Calculated properties

- RuCuCo in P3m1: PET-OMat-S (machine-learned potential) lowest zone-centre optic mode frequency (negative when imaginary) 64.64 cm⁻¹
- LiSr₂AuO₄ in P4/mmm, biaxially strained by +2% in the (001) plane, cell otherwise fixed: DFT (r2SCAN) theoretical bandgap 1.60 eV
- Ta₄RhIn in I422: optB86b-vdW average DOS within approximately ±0.2 eV of the Fermi level 0.969 states/eV per atom
- Y₂Zn₂Cu in C2/m, using the La₂Zn₂Cu cell parameters: PBEsol+SOC average DOS within approximately ±0.2 eV of the Fermi level 0.823 states/eV per atom
- Fe₂Sn in P3̄m1, ferromagnetic order: DFT-PBEsol cell parameter a 4.254 Å, c 5.229 Å, crystal density 9.336 g/cm3, average nearest-neighbor distance 2.561 Å
- Mo₅Ge₃ in I4/mcm, [100]–[001] shear strain: +1.5%: DFT-PBEsol average DOS within approximately ±0.4 eV of the Fermi level 0.674 states/eV per atom, E_strain 0.963 meV/atom, shear stress component 1.406 GPa
- LaNi in P6₃/mmc: HSE12s+SOC average DOS within approximately ±0.2 eV of the Fermi level 0.727 states/eV per atom, ⟨v_F⟩ 4.297 10⁵ m/s
- Ba₃NiRu₂Ir₃As₆ in F222, +2.4% (100) biaxial strain: HISS theoretical bandgap 0.00 eV
- HfSnS3Se in Cm, -1.6% uniaxial strain along [010]: r2SCAN+D3(BJ) average DOS within approximately ±0.2 eV of the Fermi level 0.064 states/eV per atom, E_strain 2.590 meV/atom, axial stress under uniaxial loading (tensile positive) -2.033 GPa
- ZnHgSSe in P3m1: MS-B86bl cell volume per atom 24.8 Å3/atom
- RbKBrI in P4/mmm, +0.8% biaxial strain in the (110) plane: DFT-PBEsol ε_⊥ (normal to the (110) plane) -0.187 %
- YRhZn₄ in F4̄3m: MACE-MPA-0 (machine-learned potential) formation energy from the elements -0.47 eV atom⁻¹
- NbVReMoB₄ in Amm2, biaxially strained by +1% in the (100) plane, cell otherwise fixed: DFT (r2SCAN) average nearest-neighbor distance 2.062 Å, smallest first-neighbour distance of rhenium 2.289 Å, longest Re–X distance (X = first-shell neighbor) 2.463 Å
- Ga₃As₂Se in P3̄m1: vdW-DF-cx average DOS within approximately ±0.2 eV of the Fermi level 0.376 states/eV per atom
- HfTaNb in P3m1: DFT-PBEsol single-crystal elastic constant C13 110.4 GPa, single-crystal elastic constant C33 249.7 GPa, single-crystal elastic constant C44 53.84 GPa, Poisson's ratio (Hill) 0.362, longitudinal sound velocity v_l (polycrystalline) 4.103 km/s, transverse wave speed c_T in a polycrystalline solid 1.908 km/s
- TaTiNbW₄Cr in R3̄m, R3̄m configuration, 0% heteroatomic pairs: r2SCAN+rVV10 formation energy from the elements 0.06 eV atom⁻¹
- BeZn₄Se₃Te₂ in Imm2: hybrid DFT (HSE06) theoretical minimum direct band gap 2.203 eV
- ordered ZnSe₀.₂Te₀.₈ in I4̄: SevenNet-0 (machine-learned potential) arithmetic mean of the Voigt and Reuss shear moduli 14.87 GPa, E_Hill 40.02 GPa, single-crystal elastic constant C11 59.69 GPa, single-crystal elastic constant C12 33.23 GPa, single-crystal elastic constant C13 37.09 GPa, single-crystal elastic constant C33 55.00 GPa
- ZnO in P3m1: DFT (r2SCAN) cell volume per atom 11.9 Å3/atom; vs experiment: ZnO (P63mc): volume = 11.90 Å³/atom (298 K, diffraction)
- Fe₂Co₄Si₃Ge in Pmm2, +1% axial strain in the [001] direction: DFT (r2SCAN) average DOS within approximately ±0.2 eV of the Fermi level 0.593 states/eV per atom, spin polarization near E_F -26.11 %, max. atomic spin moment m_s 2.568 Bohr magnetons
- Cs₅AuO₂Te in P4/mmm, +1.5% [001] uniaxial strain, lateral dimensions fixed: revTPSS (remark: doubtful) CBM effective mass 0.58 m₀
- InSe in I4/mmm, -3% (110) biaxial strain: DFT (r2SCAN) average DOS within approximately ±0.2 eV of the Fermi level 0.042 states/eV per atom, E_strain 22.48 meV/atom, average in-plane stress (σ_xx + σ_yy)/2 (tensile > 0) -5.206 GPa
- Sr₃Zn₂Sn₂ in Immm: DFT-PBEsol formation energy from the elements -0.52 eV atom⁻¹
- V2GaC in P63/mmc: DFT-PBEsol cell volume per atom 11.6 Å3/atom